| Compound | Symmetry | System | Theory | Result | lab value |
|---|---|---|---|---|---|
| In2Se5 | I4/m | - | r2SCAN | E_form -0.4 eV atom⁻¹ | - |
| MoLiCsO4 | Cm | - | DD-r²SCANH with spin-orbit coupling | computed energy gap 8.4 eV | MoLiCsO4 (F-43m): optical gap = 4.2 eV (single crystal, optical absorption edge) |
| NbTaK2O6 | R3m | - | HSE06 | computed Eg (direct) 3.74 eV; ρ_calc 5.81 g/cm^3 | - |
| RbSbSe2 | C2/c | - | DD-r²SCANH with spin-orbit coupling | Eg^dir − Eg (DD-r2SCANH) 0.06 eV | - |
| BiSBr | Pnma | - | r²SCAN+D4 | ρ_calc 6.02 g/cm^3; formation energy ΔEcp relative to the most competing phases 11 meV per atom | density = 6.83 g/cm³ (298 K, X-ray) |
| Pd3S | Cmcm | - | r²SCAN+rVV10, from the Fermi surface | average unscreened plasma frequency 2.71 eV | - |
| InAl2N3 | Cmc21 | - | r²SCAN+rVV10 | electron density-of-states effective mass 0.28 m_0; lightest principal electron mass 0.28 m_0; m*e along the heaviest axis 0.29 m_0; CB to CB+1 separation ΔE at the CBM k-point 2.39 eV; density of states effective mass of holes mdh 2.10 m_0; hole effective mass in the lightest direction 0.86 m_0 | - |
| Ac2RaTe3S3 | Pmmn | wavelength: 1064, thickness: 10 | r²SCAN, for the best-conducting or the mean polarisation | ħω_p of the lowest plasmon (most conductive polarisation or polarisation average) 2.65 eV | - |
| ThBi | Cmcm | - | r2SCAN | net magnetization 0.4 μ_B/atom | - |
| Pd2ThGe2 | I4/mmm | - | isotropic Eliashberg theory in r²SCAN | superconducting critical temperature Tc from the isotropic Eliashberg equations 0.7 K | - |
| Ga3Pt4Dy2 | R-3m | - | r2SCAN | V/N 18 Å^3/atom | - |
| CuAgSe | Cmcm | - | HSE06 | ε∞ 8.08; lowest zone-center optical phonon frequency 25 cm^-1; highest Γ-point phonon frequency including LO–TO splitting 228 cm^-1 | - |